Simulation summary

| formula | space group | case | functional | remark | result | observed |
|---|---|---|---|---|---|---|
| TiRu4Pt | F-43m | on the lattice of TiCo4Pt | LDA | - | density of states within about 0.2 eV of the Fermi level 1.203 states/eV per atom | - |
| Heusler SnCo2Sc | - | at p = 20 GPa | LDA | - | density of states within about 0.2 eV of the Fermi level 0.580 states/eV per atom; mean Fermi velocity 3.108 10⁵ m/s; spin polarisation near the Fermi level 24.82 %; largest spin moment on one atom 0.500 μB | SnCo2Sc (Fm-3m) at ambient pressure: ordered moment 0.55 μB (for Co, magnetization at 5 K) |
| Zn2Pt6N | No. 123 | in the unit cell of Ni6Zn2N | SG4 | - | density of states within about 0.2 eV of the Fermi level 0.330 states/eV per atom | - |
| AgLaSn | P63/mmc | on the lattice of MgLaSn | r²SCAN | - | density of states within about 0.2 eV of the Fermi level 0.367 states/eV per atom; Drude plasma energy (mean over directions) 2.413 eV; Drude plasma energy (in the basal plane) 2.659 eV; Drude plasma energy (along c) 1.826 eV; resistivity times mean free path, ρλ (mean over directions) 39.72 10⁻¹⁶ Ω m²; resistivity times mean free path, ρλ (in the basal plane) 35.19 10⁻¹⁶ Ω m² | - |
| Ti3C2N | P-3m1 | +0.8% uniaxial strain along [1-100] | LDA | - | density of states within about 0.2 eV of the Fermi level 0.239 states/eV per atom | - |
| AlWB4 | No. 191 | - | rev-vdW-DF2 | - | density of states within about 0.2 eV of the Fermi level 0.349 states/eV per atom | - |
| NbMo2VSi4 | Pmm2 | - | HSEsol+SOC | - | density of states within about 0.2 eV of the Fermi level 0.400 states/eV per atom | - |
| ZrAl | No. 129 | in the unit cell of MgZr | r²SCAN | doubtful: two programs disagree under PBEsol | density of states within about 0.2 eV of the Fermi level 0.768 states/eV per atom; Drude plasma energy (mean over directions) 3.512 eV; Drude plasma energy (in the basal plane) 4.146 eV; Drude plasma energy (along c) 1.620 eV; resistivity times mean free path, ρλ (mean over directions) 17.16 10⁻¹⁶ Ω m²; resistivity times mean free path, ρλ (along c) 59.58 10⁻¹⁶ Ω m² | - |
| GaCo3Sc2 | No. 166 | +1% [1-100] uniaxial strain | LDA | - | density of states within about 0.2 eV of the Fermi level 1.104 states/eV per atom; energy relative to the unstrained cell 0.609 meV/atom; uniaxial stress, positive in tension 1.959 GPa | - |
| ZrMoCo4 | F-43m | - | MS-PBEl | - | density of states within about 0.2 eV of the Fermi level 1.609 states/eV per atom | - |
| Ga3Co4Mn | No. 166 | (0001) biaxial strain, ε = -1.2% | r2SCAN+rVV10 | - | density of states within about 0.2 eV of the Fermi level 0.522 states/eV per atom; spin polarisation near the Fermi level 32.00 %; largest spin moment on one atom 3.287 μB; energy relative to the unstrained cell 4.434 meV/atom; mean in-plane stress, positive in tension -5.175 GPa | - |
| AlB2-type HfB2 | P6/mmm | - | GGA-PBEsol | - | density of states within about 0.2 eV of the Fermi level 0.094 states/eV per atom | - |
| IrRuCaSi2 | No. 119 | - | GGA-PBEsol | - | density of states within about 0.2 eV of the Fermi level 0.493 states/eV per atom; shear modulus (Hill average) 81.67 GPa; Young's modulus (Hill average) 205.6 GPa; elastic constant C11 266.7 GPa; elastic constant C12 108.3 GPa; elastic constant C13 86.68 GPa | - |
| W2AuPd3 | Pmm2 | +2.4% uniaxial strain along [001], other dimensions held | GGA-PBEsol | - | density of states within about 0.2 eV of the Fermi level 0.541 states/eV per atom; energy relative to the unstrained cell 11.36 meV/atom; uniaxial stress, positive in tension 9.587 GPa | - |
| Cu4ScY3 | No. 123 | - | LDA | - | density of states within about 0.2 eV of the Fermi level 0.639 states/eV per atom | - |
| PdZr2Sb3 | No. 115 | +3% (001) biaxial strain, out-of-plane dimension fixed | SCAN | - | density of states within about 0.2 eV of the Fermi level 0.532 states/eV per atom; energy relative to the unstrained cell 28.25 meV/atom; mean in-plane stress, positive in tension 6.411 GPa | - |
| Heusler SnRu2Zr | - | (001) biaxial strain, ε = +0.5% | rev-vdW-DF2 | - | density of states within about 0.2 eV of the Fermi level 0.120 states/eV per atom; energy relative to the unstrained cell 0.955 meV/atom; mean in-plane stress, positive in tension 1.768 GPa | - |
| Nb | Im-3m | -1% biaxial strain in the (001) plane | HSE06 | - | density of states within about 0.2 eV of the Fermi level 1.235 states/eV per atom; mean Fermi velocity 6.792 10⁵ m/s | - |
| NiAs-type SnIr | - | (11-20) biaxial strain, ε = +0.5% | r²SCAN | - | density of states within about 0.2 eV of the Fermi level 0.361 states/eV per atom; mean Fermi velocity 8.418 10⁵ m/s; energy relative to the unstrained cell 0.649 meV/atom; mean in-plane stress, positive in tension 1.040 GPa | - |
| PdRuSc2 | No. 123 | - | BEEF-vdW | doubtful | density of states within about 0.2 eV of the Fermi level 0.341 states/eV per atom | - |
| ZnPd7 | No. 225 | - | LDA | - | density of states within about 0.2 eV of the Fermi level 1.546 states/eV per atom | - |
| Eu2O2Se | No. 164 | under uniaxial strain of -3% in the [11-20] direction, other dimensions fixed | PBEsol+SOC | - | density of states within about 0.2 eV of the Fermi level 1.748 states/eV per atom; largest spin moment on one atom 6.050 μB; largest orbital moment on one atom, in size 0.944 μB | - |
| SnCu2Ca2 | No. 65 | in the unit cell of Y2Cu2Sn | GGA-PBEsol | - | density of states within about 0.2 eV of the Fermi level 0.523 states/eV per atom; Drude plasma energy (mean over directions) 5.088 eV; resistivity times mean free path, ρλ (mean over directions) 12.99 10⁻¹⁶ Ω m² | - |
| InAg | No. 141 | - | GGA-PBEsol | - | density of states within about 0.2 eV of the Fermi level 0.335 states/eV per atom; mean Fermi velocity 11.23 10⁵ m/s; Drude plasma energy (mean over directions) 8.464 eV; Drude plasma energy (in the basal plane) 8.526 eV; Drude plasma energy (along c) 8.340 eV; resistivity times mean free path, ρλ (mean over directions) 8.723 10⁻¹⁶ Ω m² | - |
| NbCo5 | Cmmm | - | LDA | - | density of states within about 0.2 eV of the Fermi level 1.212 states/eV per atom; spin polarisation near the Fermi level -36.41 %; largest spin moment on one atom 1.164 μB | - |
| Sn3AgAu4 | No. 25 | - | rSCAN | - | density of states within about 0.2 eV of the Fermi level 0.368 states/eV per atom | - |
| InZrSe | No. 129 | - | HSE06 | - | density of states within about 0.2 eV of the Fermi level 0.345 states/eV per atom | - |
| PdIrGe | No. 189 | - | r2SCAN+SOC | - | density of states within about 0.2 eV of the Fermi level 0.604 states/eV per atom | - |
| 1T-SiTe2 | - | under uniaxial strain of +2% in the [11-20] direction, other dimensions fixed | rVV10 | doubtful | density of states within about 0.2 eV of the Fermi level 0.538 states/eV per atom | - |
| Al2In2N3Sb | No. 25 | - | GGA-PBEsol | - | density of states within about 0.2 eV of the Fermi level 0.206 states/eV per atom | - |
| In3PSb2 | No. 156 | - | HSE06 | - | density of states within about 0.2 eV of the Fermi level 0.021 states/eV per atom | - |
| AuAg2MnS4 | No. 121 | +1% (001) biaxial strain, out-of-plane dimension fixed | HSE06 | - | density of states within about 0.2 eV of the Fermi level 0.332 states/eV per atom; spin polarisation near the Fermi level 78.32 %; largest spin moment on one atom 3.885 μB | - |